First-principles data

Task: estimate the DFT-HSE06 result for AlB6N7 [Fmm2].
Answer: calculated minimum direct band gap 4.944 eV

Q: What does GW (G0W0 from PBE) give for ordered Ga0.5Al0.5As [P3m1, no. 156] (under an applied pressure of 2 GPa)?
A: The calculated minimum direct band gap is 1.721 eV.

Task: estimate the DFT-r2SCAN result for MgInAlO4 [R3m, no. 160] (under an applied pressure of 1.5 GPa).
Answer: calculated minimum direct band gap 3.580 eV

Q: What does HSE06@PBE give for ordered InP0.75As0.25 [Cm, no. 8] (ε_biax = +0.5% in the (001) plane)?
A: The calculated minimum direct band gap is 0.956 eV.

Task: estimate the DFT-PBE result for a nanosheet of InTeI (uniaxial strain of +0.75% parallel to the shortest primitive vector).
Answer: calculated minimum direct band gap 1.958 eV

Q: What does HSE06@PBE give for ordered Sn0.75Ge0.25O2 [I-42m, no. 121]?
A: The calculated minimum direct band gap is 2.366 eV.

Task: estimate the AM05 result for AlGa5P6 [Cm, no. 8] (+2% biaxial strain parallel to (100), zero out-of-plane strain).
Answer: calculated minimum direct band gap 1.417 eV

Q: What does DFT-r2SCAN give for ordered Ge0.75Si0.25 [P-6m2, no. 187] (uniaxial strain ∥ [0001]: +3%)?
A: The calculated minimum direct band gap is 0.608 eV.

Q: What does GW (G0W0 from LDA) give for ordered Zr0.5Hf0.5O2 [P-4m2, no. 115]?
A: The calculated minimum direct band gap is 6.263 eV.

Task: estimate the DFT-PBEsol result for rhombohedral germanium monotelluride.
Answer: calculated minimum direct band gap 0.478 eV

Task: estimate the GW (G0W0 from PBE) result for tetragonal zirconium dioxide.
Answer: calculated minimum direct band gap 5.735 eV
Measurements on ZrO2 (tetragonal, P42/nmc) find a smallest direct gap of 5.87 eV (film, nanostructure, 5 nm layers in Al2O3 nanolaminate, Al2O3 absorption subtracted, optical transmission and reflection).

Task: estimate the HSE06@PBE result for Se3Cl2 [P21/c, no. 14] (uniaxial strain ∥ [100]: -1.2%).
Answer: calculated minimum direct band gap 2.394 eV

Q: What does DFT-HSE06 give for lanthanum yttrium oxide (LaYO3) [P3m1, no. 156]?
A: The calculated minimum direct band gap is 6.000 eV.

Q: What does DFT-r2SCAN give for ordered Sn0.25Si0.625Ge0.125 [P3m1, no. 156] (uniaxial strain ∥ [11-20]: -0.5%) (remark: doubtful: the gap is so narrow that the bands may be crossed or inverted)?
A: The calculated minimum direct band gap is 0.055 eV.

Q: What does HSE06@PBE give for Ga4Al3As7 [Cm, no. 8] (+2.4% biaxial strain parallel to (100), zero out-of-plane strain)?
A: The calculated minimum direct band gap is 1.451 eV.

Task: estimate the WC result for ordered PbHg1.5Zn1.5S4 [P3m1, no. 156] (remark: doubtful: the gap is so narrow that the bands may be crossed or inverted).
Answer: calculated minimum direct band gap 0.028 eV

Task: estimate the HSE06+D3(BJ) result for CuBr [F-43m] (on the lattice of CuCl).
Answer: calculated minimum direct band gap 2.337 eV
In experiments on unstrained CuBr (zinc blende, F-43m), the band gap is 3.07 eV (0 K, direct).

Q: What does DFT-PBE give for ordered Ga0.25Al0.75N [Cm, no. 8] (ε_biax = -1.5% in the (001) plane)?
A: The calculated minimum direct band gap is 3.624 eV.
As measured, Ga0.25Al0.75N (alloy, wurtzite, P63mc) has a band gap of 5.25 eV (film, 300 K, deep-UV photoluminescence).

Q: What does HSE06@PBE give for T-phase silver niobium oxide?
A: The calculated minimum direct band gap is 2.813 eV.
As measured, AgNbO3 (Pbcm) has an optical gap of 2.8 eV (roughly, at an unstated temperature, by optical absorption, on a polycrystal).

Task: estimate the rSCAN result for titania (TiO2) [P42/nmc, no. 137] (cell parameters taken from HfO2).
Answer: calculated minimum direct band gap 2.551 eV
In the lab, unstrained TiO2 (anatase, I41/amd) shows a smallest direct gap of 3.98 eV (experiment quoted from earlier work).

Q: What does DFT-PBE give for TiRuTe [F-43m] (+3% biaxial strain in the (111) plane)?
A: The calculated minimum direct band gap is 0.801 eV.

Task: estimate the PBEsol+D3 result for ordered Mg0.125Zn0.875S [P3m1, no. 156].
Answer: calculated minimum direct band gap 2.043 eV

Task: estimate the SCAN result for ordered Cd0.5Zn0.5S0.5Se0.5 [Cm, no. 8].
Answer: calculated minimum direct band gap 1.399 eV
Experiment gives Cd0.5Zn0.5S0.5Se0.5 (wurtzite, P63mc) a band gap of 2.43 eV (film, 300 K, optical transmission).

Task: estimate the HSE06@PBE result for MgCdZnO3 [P3m1, no. 156] (ε_biax = -2% in the (0001) plane).
Answer: calculated minimum direct band gap 2.748 eV

Task: estimate the GW (G0W0 from PBE) result for rutile hafnia (uniaxial strain ∥ [100]: -3%).
Answer: calculated minimum direct band gap 5.855 eV
In experiments on unstrained HfO2 (monoclinic, P21/c), the smallest direct gap is 5.61 eV (powder, 300 K, diffuse reflectance).

Q: What does GW (G0W0 from PBE) give for 4H-silicon carbide (uniaxial strain ∥ [0001]: -1%)?
A: The calculated minimum direct band gap is 4.379 eV.
Experiment gives unstrained SiC (cubic, F-43m) a smallest direct gap of 6.0 eV (300 K).

Q: What does DFT-PBE give for Y3ScSi6N8O6 [Cm, no. 8] (uniaxial strain ∥ [100]: +0.5%)?
A: The calculated minimum direct band gap is 2.945 eV.

Task: estimate the WC result for CdMg3O4 [Cm] (+1.8% shear strain between [010] and [001]).
Answer: calculated minimum direct band gap 1.751 eV

Q: What does DFT-PBE give for SnSiO4 [P21]?
A: The calculated minimum direct band gap is 2.191 eV.

Task: estimate the DFT-r2SCAN result for tetragonal BaTiO3 [P4mm].
Answer: calculated minimum direct band gap 2.699 eV
Experimentally, it has a smallest direct gap of 3.05 eV (tetragonal, single crystal, 298 K, from k^2 extrapolation, optical absorption edge).

Task: estimate the GW (G0W0 from PBEsol) result for Tl3AsS3 [R3m] (at 0.5 GPa).
Answer: calculated minimum direct band gap 1.159 eV

Task: estimate the r2SCAN+D3(BJ) result for ordered Sb2Se1.5Te1.5 [Pmn21, no. 31] (+1% biaxial strain parallel to (010), zero out-of-plane strain).
Answer: calculated minimum direct band gap 0.609 eV